Calculated properties

crystal, symmetry, system, theory, remark, calculated energy band gap [eV], observed
Ba2OS, P3m1, -, HSE06 hybrid DFT, -, 3.34, -
tantalum pentoxide, Cmmm, uniaxially strained by +0.8% along [100], DFT (PBE), -, 2.17, unstrained Ta2O5 (phase not stated): band gap 4.0 eV (approximate)
CsMgF3, Pm-3m, -, DFT (PBE), -, 7.09, -
Ga2AlSbAs2, Cm, "under biaxial strain of +2% in the (001) plane, other dimensions fixed", r2SCAN meta-GGA, -, 0.78, -
K2Si2O5, I41/a, -2% biaxial strain in the (110) plane, PBE+D3, -, 4.64, -
Ni3Hg2Ga, P4/mmm, -, r2SCAN meta-GGA, -, 0.00, -
In2AlAs2Bi, P3m1, 3 GPa, DFT-LDA, -, 0.00, -
PbZnTe2, P-4m2, -, DFT (PBEsol), doubtful, 0.15, -
bismuth bromide, P-3, -, HSE06@PBE, -, 3.55, -
BaPbTi2O6, Pmm2, +1.6% (010) biaxial strain, GW (G₀W₀@PBE), -, 3.75, -
GeSi7, R3m, -, DFT (PBEsol), -, 0.42, -
alpha-lithium aluminate, -, -, HSE06@PBE, -, 7.95, -
tungsten disulfide, P42/mnm, -, HSEsol, -, 0.00, "WS2 (2H, P63/mmc): band gap 1.4 eV (bulk, indirect)"
SbTaS4, Cm, 1.5 GPa, DFT-LDA, -, 0.00, -
NaGaF4, R-3m, -, HSE06@PBE, -, 6.77, -
herzenbergite (tin monosulfide), -, uniaxially strained by +1% along [001], rev-vdW-DF2, -, 0.79, "unstrained SnS (Pnma): band gap 1.08 eV (300 K, optical absorption)"
α-Ga2O3, R-3c, +1% biaxial strain in the (0001) plane, HSE06@PBE, -, 3.78, "unstrained Ga2O3 (α, corundum, R-3c): band gap 5.1 eV"
CaHfAg7Hg3, Pm, -, DFT (PBE), -, 0.00, -
Si4CGe3, Amm2, "+1.6% uniaxial deformation along [010], cell otherwise fixed", r2SCAN meta-GGA, -, 0.00, -
Y2HfSiO7, Cm, in the unit cell of Y2HfTiO7, r2SCAN meta-GGA, -, 5.06, -
CsPbClBr2, P4/mmm, -, HSE06 hybrid DFT, -, 2.47, "CsPbClBr2 (alloy, Pnma): band gap 2.59 eV"
ThFe2, Fd-3m, 6 GPa, DFT-LDA, -, 0.00, -
gallium dichloride, Pnna, -, HSE06@PBE, -, 4.58, -
InGa3Al2N6, Cm, -1% (001) biaxial strain, r2SCAN meta-GGA, -, 2.10, -
Cu2AlGaO4, P-3m1, "-3% biaxial strain in the (0001) plane, other dimensions held", PW91, -, 1.38, "unstrained CuAl0.5Ga0.5O2 (alloy, R-3m): band gap 2.84 eV (optical absorption)"
double perovskite barium magnesium tungstate, Fm-3m, uniaxially strained by -1.5% along [001], PBE0@PBE, -, 5.24, -
Sn2Ge3Se2Te3, Cm, -, PW91, -, 0.00, -
ice XI (water), -, -, HSE06@PBE, -, 7.44, "H2O (ice, P63/mmc): optical gap 7.4 eV (ultraviolet absorption edge)"
LiFeMnO4, Imma, -, DFT (PBE), -, 0.00, -
InBr, Cmcm, -2% uniaxial strain along [100], rev-vdW-DF2, -, 1.19, "unstrained InBr (Cmcm): band gap 2.13 eV (single crystal, 2 K, wavelength-modulated absorption)"
NaCuH2O2, C2, -, DFT (PBE), -, 1.90, -
InAlN2, Pmc21, -, HSE06@PBE, -, 2.34, "Al0.5In0.5N (alloy, wurtzite, P63mc): optical gap 2.56 eV (film, sputtered on sapphire, degenerate n-type 10^20-10^21 cm-3, Burstein-Moss shifted)"